Simulation summary

When HgSe (F-43m) is measured, the volume is 27.98 Å³/atom (diffraction). We ran PET-OMat-S (machine-learned potential) on zinc-blende mercury(II) selenide [F4̄3m, cubic] and found that its cell volume per atom is 31 Å³/atom.
When monoclinic ordered CuGaS₀.₅Se₁.₅ [C2, monoclinic] is calculated with DFT-PBE, the cell volume per atom is 22 Å³/atom.
When rhombohedral ordered CdS₀.₆Se₀.₄ [R3m, rhombohedral] (-1% biaxial strain parallel to (0001)) is calculated with Stillinger-Weber (force field), the cell volume per atom is 26 Å³/atom.
We ran DFT (LDA) on tetragonal Sc₂Ga₂SbN₅ [I4̄m2, tetragonal] (remark: doubtful: the gap is so narrow that the bands may be inverted) and found that its effective mass of electrons is 1.85 mₑ.